DFT results

intermetallic Ni₂Pd₃Au in Cmmm | PET-OMat-S (machine-learned potential) | Debye temperature Θ_D from the average sound velocity 278.8 K
indium bismuth arsenide (In₂BiAs) in P4̄m2 | r2SCAN | mean atomic volume 33.3 A^3/atom
C15 ZrV₂ in Fd3̄m | PET-MAD-S 1.6 (machine-learned potential) | G_Hill 29.88 GPa | E_Hill 81.99 GPa | C11 166.7 GPa | C12 76.89 GPa | C44 22.62 GPa | Poisson's ratio from the Hill-averaged bulk and shear moduli 0.372; vs experiment: Young's modulus 54.5 GPa (resonant ultrasound spectroscopy)
yttrium lutetium silver telluride (YLuAg₂Te₄) in P3̄m1, m/n superlattice, m = 1, n = 1 | PBEsol (remark: doubtful: the gap is so narrow that the bands may be inverted) | average electron effective mass 0.35 m_e
vanadium antimonide in P6/mmm | SevenNet-l3i5 (machine-learned potential) | formation enthalpy -0.20 eV atom⁻¹
manganese gallium selenide (Mn₂Ga₂Se₅), two-dimensional crystal, 2L, θ = 180°, Se aligned over a deeper Se atom | r2SCAN | net magnetization 1.11 μB per atom
cobalt monosilicide in Pnma | PBEsol | density of states N(E) averaged over approximately E_F ± 0.4 eV 0.545 states/eV per atom
intermetallic CuCd₅ in P4/mmm | PET-OMat-S (machine-learned potential) | mean atomic volume 20.4 A^3/atom
intermetallic PdAl in Pnma | PBEsol (remark: doubtful: it relaxed to a cell whose proportions differ from the given one's by over 8%) | formation enthalpy -0.81 eV atom⁻¹; vs experiment: PdAl (phase not stated): formation enthalpy -39 kcal/mol, or -0.846 eV/atom (298 K)
Cu₂CrSbTe₄ in R3̄m, m/n superlattice, m = 2, n = 2 | HSE06 | maximum site-projected spin moment 3.376 Bohr magnetons
scandium titanium germanide (ScTiGe) in P4/nmm | PBEsol | formation enthalpy -0.77 eV atom⁻¹
Co4Mn2GaSi in P4/nmm, 2 + 2 superlattice | r2SCAN (remark: doubtful: it includes the strain energy of another functional's geometry) | formation enthalpy -0.39 eV atom⁻¹
NiPtAu2Ag4 in Pc, 2 + 2 superlattice | r2SCAN | formation enthalpy 0.04 eV atom⁻¹
ordered Ta₀.₅Nb₀.₅Co₂ in F4̄3m, m/n superlattice, m = 1, n = 1 | SevenNet-0 (machine-learned potential) | formation enthalpy -0.22 eV atom⁻¹
hafnium boride (Hf₂B) in R3̄m | r2SCAN | mean atomic volume 16.1 A^3/atom
boron monoselenide, two-dimensional crystal, 2L, θ = 180°, Se atop Se | PET-MAD-S 1.6+D3(BJ) (machine-learned potential) | interlayer binding energy of the bilayer 0.214 J/m^2